Simulation summary

- triclinic C9H5F3MoO3 [P1, triclinic], pressure: 4 GPa: r2SCAN+D3(BJ) average volume per atom 9.8 Å3/atom [measured: C9H5F3MoO3 (P1) at ambient pressure: volume = 12.06 Å³/atom (123 K, diffraction)]
- trigonal CrMgRbF6 [P312, trigonal]: LDA net magnetic moment μ 0.33 μB/atom